Simulation summary

When MgAl28O42 (R3, No. 146) is calculated with GW (G0W0@r2SCAN), the calculated VBM–CBM gap is 4.30 eV.
We ran DD-r2SCANH with spin-orbit coupling on Rb2Cr2O7 (rubidium bichromate) (C2/c, No. 15) and found that its excess of the smallest direct bandgap over the fundamental bandgap at the DD-r2SCANH level is 0.00 eV.
When Ta (Im-3m) is calculated with r2SCAN+rVV10, the V/N is 17.9 Å³/atom. As measured, it has a volume of 18.06 Å³/atom (diffraction).
When the (10-7) surface of Cd8Sb2Te5 (C2/c) is calculated with r2SCAN+rVV10 (remark: perhaps lowered by a distortion), the surface energy γ is 0.39 J m⁻².